1. monoclinic Hf2Se7TeZr2 (Pm): HSE06+D3(BJ) calculated band gap 0.4 eV
2. Ag2AlBTe4 (I-4): DD-r2SCANH calculated band gap 2.2 eV
3. In2Ti2O7 (C2/m): r2SCAN calculated band gap 3.8 eV
4. rhombohedral AlIn2N5Y2 (R-3m), +3% shear strain between [0001] and [11-20]: HISS calculated band gap 3.0 eV
5. tetragonal BrCs2F5KMo (I4mm): HSEsol calculated band gap 3.7 eV
6. tetragonal BaSrZn2 (P4/mmm): HSE06 calculated band gap 0.0 eV
7. tetragonal GaLi2S4Tl (I-4): HSE06 calculated band gap 2.8 eV
8. TiRhAs (F-43m): B1WC calculated band gap 1.8 eV
9. CS2 (Cmce): B3PW91 calculated band gap 4.5 eV
10. monoclinic C3PtSi3Sn (Pm): HSE06 calculated band gap 0.0 eV
11. monoclinic BiMg2P3Si2 (C2): DD-r2SCANH calculated band gap 1.6 eV
12. trigonal GeSi3 (P-3m1): vdW-DF-C09 calculated band gap 0.4 eV
13. trigonal S3Se3Sn2Ti (P3m1): evGW@r2SCAN calculated band gap 1.3 eV
14. monoclinic BrClH2K4 (P2/m), at 8 GPa: PBEsol calculated band gap 4.1 eV
15. rhombohedral AsIRa2 (R-3m), -1% uniaxial strain along [11-20]: HSE06 calculated band gap 1.9 eV
16. SrSc2S4 (I422), on the lattice of SrAl2S4: HSE06 calculated band gap 2.5 eV
17. hexagonal Ga2S3 (P61): DD-r2SCANH calculated band gap 3.5 eV [lab value: Ga2S3 (α): band gap = 3.42 eV (77 K, transmission and reflectivity)]
18. tetragonal Ba2O6ScTa (P4/mmm): vdW-DF-cx calculated band gap 3.0 eV [lab value: Ba2O6ScTa (Fm-3m): band gap = 4.66 eV (powder, diffuse reflectance)]
19. In3BN2As2 (Cm), on the lattice of Ga3BN2As2: HSE06 calculated band gap 0.0 eV
20. monoclinic Al2N4ScY (P2/m): evGW0@r2SCAN calculated band gap 1.7 eV
21. monoclinic AlGe3Pt4 (Pm): HSE06 calculated band gap 0.0 eV
22. Na2InBiIBr5 (P1): MS-B86bl calculated band gap 2.0 eV
23. tetragonal GaMoTi2 (P4/mmm): WC calculated band gap 0.0 eV
24. rhombohedral Al5N4Sb (R3m): TASK calculated band gap 0.0 eV
25. TaO (R-3m): TM calculated band gap 0.0 eV
26. beta-WB (Cmcm): r2SCAN calculated band gap 0.0 eV [lab value: band gap = 0 eV (β, orthorhombic Bf CrB-type, metallic, no gap)]
27. cubic CuLaSn (F-43m): HSE06 calculated band gap 0.0 eV
28. monoclinic CsH5K4 (C2/m), -1% biaxial strain in the (001) plane: sX-LDA calculated band gap 3.2 eV
29. tetragonal RhRuSi2Sr (I-4m2): r2SCAN calculated band gap 0.0 eV
30. Sc2C (P-3m1), +0.5% biaxial strain in the (0001) plane: HSE06 calculated band gap 0.0 eV
31. rhombohedral CSi9 (R3m): HSEsol calculated band gap 0.0 eV
32. GdVO4 (P4/nbm): r2SCANh calculated band gap 3.5 eV